Simulation summary

Formula & Symmetry & System & Theory & Remark & Result & measured \\
\hline
Mo4S6TeSe & Cm & neutral Mo vacancy (site 4 of 4), 24-atom cell & HSE06 & - & theoretical largest spacing between adjacent energy levels near the Fermi level 0.317 eV; theoretical energy separation between the highest filled and lowest empty states 0.317 eV & - \\
VNbTi$_{2}$Si$_{8}$ & Pmm2 & - & RPBE & - & electronic DOS in a window of about ±0.4 eV centered on the Fermi energy 0.430 states/eV per atom & - \\
Ti3Ta3Ru4Cu2 & P-3m1 & - & PBE & - & electronic DOS in a window of about ±0.4 eV centered on the Fermi energy 0.621 states/eV per atom; Hill shear modulus 67.35 GPa; aggregate Young's modulus Y (VRH) 182.4 GPa; elastic stiffness constant C$_{11}$ 312.6 GPa; elastic stiffness constant C$_{12}$ 158.2 GPa; elastic stiffness constant C$_{13}$ 151.9 GPa & - \\
PdFeZrSi$_{2}$ & I$\bar{4}$m2 & sodium atom occupying a zirconium lattice site, 1 in 5 & PBE & - & unit-cell parameter a 3.889 angstrom; unit-cell edge length c 9.927 angstrom; average distance from the impurity site to the 16 nearest atoms 3.080 angstrom; volume change per atom 1.116 % & - \\
InGa4P3As2 & R3m & - & PBEsol & - & unit-cell parameter a 3.969 angstrom; unit-cell edge length c 48.69 angstrom; D$_{calc}$ 4.774 g cm⁻³; ⟨d$_{NN}$⟩ 2.388 angstrom; minimum nearest-neighbour distance 2.343 angstrom & - \\
(100)-oriented ordered AlP$_{0.2}$As$_{0.8}$ surface & Imm2 & 8.0 Å film & PBE & - & ⟨d$_{NN}$⟩ 2.417 angstrom; extent of the slab's atomic coordinates along the surface normal 6.570 angstrom; minimum nearest-neighbour distance 2.339 angstrom & - \\
(101)-oriented NiZr$_{2}$ surface & I4/mcm & 8.0 Å film & PBE & doubtful: it includes the strain energy of another functional's geometry & surface energy per unit area 1.75 J m⁻² & - \\
(110)-oriented AlN surface & F$\bar{4}$3m & 13.9 Å film & PBEsol & - & electron affinity (EA) 3.03 eV & AlN (wurtzite, P63mc): electron affinity 1.9 eV (298 K) \\
(010)-oriented Bi$_{3}$SbSeTe$_{5}$ surface & Cm & 8.6 Å film & HSE06+D3(BJ) & - & ionization potential 5.47 eV & - \\
(100)-oriented SnCuAg$_{2}$ surface & Pmn2$_{1}$ & 6.9 Å film & PBEsol & - & surface energy per unit area 0.85 J m⁻² & - \\
Mg$_{2}$PCl & P3m1 & - & HSE06@PBE & - & theoretical largest spacing between adjacent energy levels near the Fermi level 2.556 eV; theoretical energy separation between the highest filled and lowest empty states 2.556 eV & - \\
hcp Li & - & - & MEAM (force field) & - & cell volume per atom 21.3 Å³/atom & volume 21.34 Å³/atom (78 K, diffraction) \\
ordered Si$_{0.5}$Ge$_{0.25}$Sn$_{0.25}$ & R3m & - & r2SCAN & - & cell volume per atom 24.3 Å³/atom & - \\
6H-ZnS & P63mc & neutral S interstitial, 36-atom cell & PBE & - & maximum host-atom displacement 0.988 angstrom & - \\
(11$\bar{2}$0)-oriented ordered Ga$_{0.8}$Al$_{0.2}$P surface & R3m & 3.8 Å film & PET-OMat-S (machine-learned potential) & - & surface energy per unit area 0.61 J m⁻² & - \\
ordered W$_{0.5}$Mo$_{0.5}$SeTe & P$\bar{6}$m2 & neutral selenium on the tungsten site, 24-atom cell & rev-vdW-DF2 & doubtful & net spin magnetic moment per cell 0.285 Bohr magnetons; max. atomic spin moment m$_{s}$ 0.118 Bohr magnetons & - \\